Simulation summary

alpha-Si3N4, ε_biax = -0.5% in the (0001) plane by r2SCAN meta-GGA -> calculated band gap 5.37 eV [experiment: unstrained Si3N4 (P31c): optical gap 5.6 eV (powder, diffuse reflectance edge)]
tetragonal Ta4VC5 (No. 139), uniaxial [100] strain of +2% by DFT (PBE) -> lattice constant c 22.05 Å, density 12.61 g/cm³, mean distance to the nearest neighbour 2.173 Å, shortest distance from V to its first shell of neighbours 2.139 Å, longest distance from V to its first shell of neighbours 2.233 Å, mean transverse strain -0.463 %
Fe8CoNi3 (P-3m1) by DFT (PBE) -> net magnetic moment 1.81 μB per atom
tetragonal TaSbO5 (No. 107) by DFT (PBE) (remark: without LO-TO splitting) -> highest zone-center phonon frequency 948 cm⁻¹
tetragonal CdZnS2 (No. 115), at a pressure of 4.5 GPa by HSEsol -> calculated band gap 2.64 eV
tetragonal TeMoO6 (No. 87) by PBE0@PBE -> calculated band gap 3.20 eV
GaP, sheet by PET-OMat-S (machine-learned potential) (remark: without LO-TO splitting) -> highest zone-center phonon frequency 426 cm⁻¹
monoclinic Ta3NbC4 (No. 15) by DFT (PBE) -> density of states within about 0.4 eV of the Fermi level 0.334 states/eV per atom, energy relative to the C2/m order with 42% unlike pairs 0.065 meV/atom
rhombohedral Ge4SnSe5 (No. 166) by DFT (PBEsol) -> formation energy -0.32 eV per atom
rhombohedral CoFe (No. 166) by DFT (PBEsol) -> volume 10.8 Å³ per atom [experiment: CoFe (Pm-3m): volume 11.66 Å³/atom (diffraction)]
tetragonal Sn2SSe (No. 123) by optB88-vdW -> volume 27.5 Å³ per atom
CuNi4FeS8 (F-43m) by DFT-LDA -> density of states within about 0.4 eV of the Fermi level 0.578 states/eV per atom
Bi3SbSe6, nanosheet by DFT (PBE) -> formation energy -0.32 eV per atom
HgNSe3 (C2/m) by PBE+D3(BJ) -> density of states within about 0.2 eV of the Fermi level 0.384 states/eV per atom
trigonal Hg3Zn3STe5 (No. 156) by HSE06 hybrid DFT -> calculated smallest direct gap 0.483 eV
triclinic Zn4SiGe3N8 (No. 1) by DFT (PBE) -> lattice constant a 5.469 Å, lattice constant b 5.504 Å, lattice constant c 6.402 Å, density 5.340 g/cm³, mean distance to the nearest neighbour 1.873 Å